Simulation summary

Cu2ZnI4 (space group I-42m, tetragonal) by GGA-PBEsol => low-frequency dielectric constant 7
Mg3Ir2RhAl3 (space group P-62m, hexagonal) by SG4 => V/N 15 Å³ per atom
SrO (space group P63/mmc) by PET-OMAD-S (machine-learned potential) => bulk modulus K 74 GPa; vs measured: SrO (Fm-3m): bulk modulus 88 GPa (ultrasonic pulse-echo)
Ga5AlP4As2 (space group P3m1, trigonal) by PET-OMat-S (machine-learned potential) => bulk modulus K 63 GPa
Al3PAs2 (space group I-4m2, tetragonal), +1.6% isotropic strain within the (110) plane by LDA => V/N 22 Å³ per atom
CdIn2SnN4 (space group I-42m) by GGA-PBEsol => E_f 0.1 eV per atom
Fr2CuAgTiSe4 (space group C222, orthorhombic), same cell size and shape as Fr2CuAgTiTe4 by PET-MAD-S 1.6+D3(BJ) (machine-learned potential) => lowest zone-center optical phonon frequency (negative if imaginary) -29.63 cm^-1
In (indium) (space group I4/mmm, tetragonal) by GGA-PBEsol => density of states N(E) averaged over approximately E_F ± 0.2 eV 0.410 states/eV per atom, avg. Fermi velocity v_F 16.08 10⁵ m/s, direction-averaged Drude plasma frequency 10.52 eV, ω_p (basal plane) 10.50 eV, unscreened plasma frequency along c 10.54 eV, direction-averaged ρλ 7.308 10⁻¹⁶ Ω m²; vs measured: plasma energy 10.9 eV (unrestricted Drude plus two-Lorentz fit)
Ti3Fe2Pd (space group P4/mmm, tetragonal) by GAM => density of states N(E) averaged over approximately E_F ± 0.4 eV 0.831 states/eV per atom
MgZn2As2 (space group P-3m1, trigonal), same cell size and shape as MgZn2P2 by r²SCAN => mean NN distance 2.500 Å, mean distance d_avg of the 7 nearest atoms from the As site 2.577 Å
BaAs2Sb (space group C2/m, monoclinic) by GGA-PBEsol => V/N 29 Å³ per atom
Ti2CrMn2Fe (space group C2/m) by r²SCAN (remark: doubtful) => lowest zone-center optical phonon frequency (negative if imaginary) 172.9 cm^-1
NbW3 (space group Immm, orthorhombic), under an applied pressure of 4 GPa by HISS => density of states N(E) averaged over approximately E_F ± 0.2 eV 0.289 states/eV per atom, avg. Fermi velocity v_F 9.066 10⁵ m/s
Ti3Ni2Zn3 (space group P-62m, hexagonal) by HSE => E_f -0.3 eV per atom
Ba2SrZn (space group Cmm2, orthorhombic) by PET-OMAD-S (machine-learned potential) => V/N 43 Å³ per atom
SrMg2H6 (space group P4/mmm) by vdW-DF-C09 => E_f -0.5 eV per atom
kesterite-type Cu2ZnGeTe4, +1% uniaxial strain parallel to [100] by HSE => theoretical electronic band gap 0.5 eV
Ni2CuAl (space group Pmmm, orthorhombic) by GGA-PBEsol => electron-phonon resistivity at 300 K 5 μΩ cm
Heusler Co2MnGa, -1% isotropic strain within the (111) plane by TPSS => density of states N(E) averaged over approximately E_F ± 0.2 eV 0.548 states/eV per atom, avg. Fermi velocity v_F 1.990 10⁵ m/s, degree of spin polarisation around E_F 71.35 %, maximum atom-resolved spin moment 2.647 μ_B; vs measured: unstrained Co2MnGa (L21, Fm-3m): ordered moment 3 μB (for Mn)
RaSrSTe (space group R3m, rhombohedral) by GGA-PBEsol => elastic stiffness coefficient c13 28.66 GPa, elastic stiffness coefficient c33 61.60 GPa, elastic stiffness coefficient c44 30.90 GPa, ν_VRH 0.263, longitudinal acoustic velocity (polycrystalline average) 3.479 km s⁻¹, aggregate shear-wave velocity V_S 1.972 km s⁻¹
BeSe (space group P42/mnm) by HSE => theoretical electronic band gap 3.8 eV; vs measured: BeSe (F-43m): band gap 4.2 eV
rhombohedral BiAlO3 (space group R3c) by r²SCAN => lowest zone-center optical phonon frequency (negative if imaginary) 76.87 cm^-1, mean clamped-ion dielectric constant 5.428, mean long-wavelength refractive index 2.330, refractive index difference n_e − n_o -0.062
In3GaAlN5 (space group R3m, rhombohedral), -3% isotropic strain within the (10-10) plane by LDA => theoretical electronic band gap 0.4 eV
In5GaAs6 (space group C222), on the lattice of In5GaSb6 by r²SCAN+D3(BJ) => theoretical electronic band gap 0.0 eV